formula  space group  measured  method  V/N [Å³/atom]
Heusler Co2NbAl  Fm-3m, No. 225  -  r2SCAN+rVV10  13.0
PbSi7  P-43m  -  r²SCAN  22.1
Mn2RuGe5  P-4n2  -  r²SCAN  15.0
PbB2Se4  I422, No. 97  -  r²SCAN  22.4
Ca3Fe12CrTi16O48  P1, No. 1  -  r2SCAN+U  10.5
Ti4AlSi7  I-4m2, No. 119  -  r²SCAN  14.3
BaSb2B2O7  R32, No. 155  -  r2SCAN+rVV10  13.6
chalcopyrite BeGeAs2  -  -  optB86b-vdW  19.9
K3Au3Br8  C2/c, No. 15  -  r2SCAN+rVV10  30.2
RbWOBr4  C2, No. 5  -  r2SCAN+rVV10  27.6
MgB2O4 (magnesium metaborate)  P21/c, No. 14  -  r²SCAN  7.9
TiNb6Mo3  C2/m, No. 12  -  r²SCAN  17.0
La3Pd4  R-3, No. 148  -  GGA-PBEsol  22.5
La7ScTi8Sb8O48  P312, No. 149  -  r2SCANh  13.2
P4O6 (phosphorus trioxide)  P21/m, No. 11  volume = 16.60 Å³/atom (diffraction)  r2SCAN+rVV10  14.8
Sr3Co2O7  Ccce  -  r²SCAN  12.0
LaIn3  Pm-3m, No. 221  -  r²SCAN  27.1
La16RePd15Sb32  I-42m, No. 121  -  r2SCAN+rVV10  25.6
Cu2In2Se3S  C2  -  r²SCAN  23.7
Ti2Ge  I4/mcm, No. 140  -  r2SCAN+rVV10  16.0
Li2Y2B2TeO10  P21/c, No. 14  -  r²SCAN  11.3
CuMgInTe3  I-42d, No. 122  -  r2SCAN+rVV10  31.0
YFeSi2  P21/m  -  r²SCAN  16.3
La2Ni  C2/m, No. 12  -  r²SCAN  28.2